Calculated properties

- Mg5SeS2Te2 (Imm2): DFT-PBEsol highest zone-center phonon frequency of the computed cell 356.8 cm^-1, mixing energy relative to Mg$_5$Se$_3$Te$_2$ and Mg$_5$S$_3$Te$_2$ in the Imm2 structure 1.199 meV/atom
- rhombohedral Sn$_3$TeSe$_5$ (R3), under biaxial strain of -0.75% in the (0001) plane: DFT (LDA) (remark: without LO-TO splitting) highest Γ-point phonon frequency 238 cm^-1
- Zr4CdAg (P4/mmm): DFT-PBEsol ρλ perpendicular to the c-axis 12.47 10⁻¹⁶ Ω m², ρ × λ parallel to the c axis 19.50 10⁻¹⁶ Ω m², ν$_{VRH}$ 0.352, polycrystalline longitudinal elastic wave velocity v$_l$ 4.210 km s⁻¹, transverse sound velocity v$_t$ of the polycrystalline aggregate 2.009 km s⁻¹, Debye temperature Θ$_D$ from the average sound velocity 244.3 K
- ZnV4GaC2 (P-6m2): DFT-PBEsol C33 306.8 GPa, C44 126.2 GPa, ν$_{VRH}$ 0.220, polycrystalline longitudinal elastic wave velocity v$_l$ 7.344 km s⁻¹, transverse sound velocity v$_t$ of the polycrystalline aggregate 4.401 km s⁻¹, Debye temperature Θ$_D$ from the average sound velocity 640.1 K
- orthorhombic hafnium disulphide (HfS$_2$) (Pbca): DFT-r2SCAN V/N 19.7 Å^3/atom
- ReO3-type calcium hexafluorozirconate: DFT-HSE06 mass per unit volume 2.609 g/cc, mean nearest-neighbour (NN) spacing 2.041 Å, a-axis length 8.547 Å, average distance from the Zr site to its 6 nearest neighbors 2.010 Å [experimental value: a = 8.463 Å (295 K, laboratory powder X-ray diffraction)]
- rhombohedral PtZrF$_6$ (R-3): SevenNet-0 (machine-learned potential) (remark: doubtful: it relaxed to a cell whose proportions differ from the given one's by over 8%) arithmetic mean of the Voigt and Reuss shear moduli 10.50 GPa, VRH-averaged elastic modulus E 26.86 GPa, C11 30.31 GPa, C12 6.35 GPa, C13 19.00 GPa, C33 50.36 GPa
- monoclinic ordered In$_{0.5}$Ga$_{0.5}$S$_{0.25}$Te$_{0.25}$Se$_{0.5}$ (Pm): HSE06+D3(BJ) E$_{form}$ -0.57 eV per atom